Computed values

Within DFT (PBE), Sn2SSe in Fd-3m is found to have a theoretical density of 5.495 g/cm^3, a mean nearest-neighbour (NN) spacing of 2.955 Å and a length of lattice vector a of 11.90 Å.
MoAg in Cmmm was studied in DFT (PBE), where its theoretical density equals 10.29 g/cm^3, its mean nearest-neighbour (NN) spacing equals 2.661 Å, its length of lattice vector a equals 3.465 Å, its unit-cell edge length b equals 4.039 Å, its lattice parameter c equals 4.700 Å and its avg. NN distance at the Mo site (14 neighbors) equals 2.974 Å.
TaZrSe2 in P-6m2 was studied in DFT (PBE), where its theoretical density equals 8.183 g/cm^3, its mean nearest-neighbour (NN) spacing equals 2.631 Å, its length of lattice vector a equals 3.365 Å, its lattice parameter c equals 8.902 Å and its avg. NN distance at the Zr site (8 neighbors) equals 3.204 Å.
As measured, BaCd2Sb2 (P-3m1) has a = 4.77, c = 8.08 Å (single crystal, single-crystal X-ray diffraction). Within DFT (PBE), BaCd2Sb2 in P-3m1 is found to have a theoretical density of 6.001 g/cm^3, a mean nearest-neighbour (NN) spacing of 3.056 Å, a length of lattice vector a of 4.870 Å, a lattice parameter c of 8.159 Å and an avg. NN distance at the Sb site (4 neighbors) of 2.956 Å.
Experiment gives Ti3C2Sn (P63/mmc) a density of 5.95 g/cm³ (theoretical density from lattice parameters) and a = 3.137, c = 18.65 Å (312 MAX phase, polycrystal, XRD Rietveld refinement). Ti3C2Sn MAX phase in P6_3/mmc was studied in DFT (PBEsol), where its theoretical density equals 6.107 g/cm^3, its mean nearest-neighbour (NN) spacing equals 2.243 Å, its length of lattice vector a equals 3.116 Å, its lattice parameter c equals 18.52 Å and its avg. NN distance at the Sn site (6 neighbors) equals 2.937 Å.
Within DFT (PBEsol), CdGeH3F3 in Pmmm is found to have a theoretical density of 3.526 g/cm^3, a mean nearest-neighbour (NN) spacing of 1.819 Å, a length of lattice vector a of 3.519 Å, a unit-cell edge length b of 3.831 Å, a lattice parameter c of 8.561 Å and an avg. NN distance at the Ge site (6 neighbors) of 1.839 Å.
VPtS4 in P2/m was studied in rev-vdW-DF2, where its theoretical density equals 5.734 g/cm^3, its mean nearest-neighbour (NN) spacing equals 2.383 Å, its length of lattice vector a equals 5.283 Å, its unit-cell edge length b equals 3.421 Å, its lattice parameter c equals 5.998 Å and its lattice angle β of the conventional cell equals 90.04 °.
Within DFT (PBE), Mo3W5N8 in C2/m (remark: doubtful: the cells may differ in a second way, such as a distortion that only some of them made, so their differences needn't come from the stated change) is found to have a theoretical density of 13.45 g/cm^3, a mean nearest-neighbour (NN) spacing of 2.183 Å, a length of lattice vector a of 9.893 Å, a unit-cell edge length b of 5.710 Å and a lattice parameter c of 5.767 Å.
Within DFT (PBEsol), Rb2AgInBr6 in Fm-3m is found to have a theoretical density of 4.529 g/cm^3, a mean nearest-neighbour (NN) spacing of 2.921 Å, a length of lattice vector a of 10.86 Å and an avg. NN distance at the Rb site (12 neighbors) of 3.839 Å.
In the lab, unstrained CoAl (Pm-3m) shows a density of 6.1 g/cm³. Within DFT (PBEsol), beta-cobalt aluminide (uniaxial strain ∥ [001]: +1.5%) is found to have a theoretical density of 6.308 g/cm^3, a mean nearest-neighbour (NN) spacing of 2.449 Å, a shortest Al–X distance (X in the first shell) of 2.449 Å, a longest center-to-vertex distance in the Al coordination polyhedron of 2.449 Å and an average transverse strain of -0.450 %.
As measured, NiAs (P63/mmc) has a density of 7.57 g/cm³ (niccolite, 273 K) and a = 3.609, c = 5.019 Å (niccolite). Within DFT (PBEsol), nickeline (NiAs) in P63/mmc is found to have a theoretical density of 7.949 g/cm^3, a mean nearest-neighbour (NN) spacing of 2.423 Å, a length of lattice vector a of 3.606 Å, a lattice parameter c of 4.958 Å and an avg. NN distance at the Ni site (8 neighbors) of 2.437 Å.
Within DFT (PBE), Cr2PSi in P-6m2 is found to have a theoretical density of 5.478 g/cm^3, a mean nearest-neighbour (NN) spacing of 2.324 Å, a length of lattice vector a of 2.988 Å, a lattice parameter c of 6.392 Å and an avg. NN distance at the Si site (6 neighbors) of 2.409 Å.
Within rev-vdW-DF2, CdGe2ZnS4 in P4mm (under an applied pressure of 3 GPa) is found to have a theoretical density of 4.733 g/cm^3, a mean nearest-neighbour (NN) spacing of 2.509 Å and an avg. NN distance at the S site (4 neighbors) of 2.527 Å.
LiYAuP2 in Pmmm was studied in DFT (PBEsol), where its theoretical density equals 7.049 g/cm^3, its mean nearest-neighbour (NN) spacing equals 2.530 Å, its length of lattice vector a equals 3.836 Å, its unit-cell edge length b equals 3.843 Å, its lattice parameter c equals 5.669 Å and its avg. NN distance at the Au site (8 neighbors) equals 2.634 Å.
Cd4S3Te in P3m1 was studied in DFT (PBEsol), where its theoretical density equals 5.183 g/cm^3, its mean nearest-neighbour (NN) spacing equals 2.558 Å, its length of lattice vector a equals 4.237 Å, its lattice parameter c equals 13.88 Å and its avg. NN distance at the Cd site (4 neighbors) equals 2.603 Å.
KScTi2O6 in Amm2 was studied in DFT (PBEsol), where its theoretical density equals 3.909 g/cm^3, its mean nearest-neighbour (NN) spacing equals 1.962 Å, its length of lattice vector a equals 7.635 Å, its unit-cell edge length b equals 5.415 Å, its lattice parameter c equals 5.668 Å and its avg. NN distance at the Sc site (5 neighbors) equals 2.153 Å.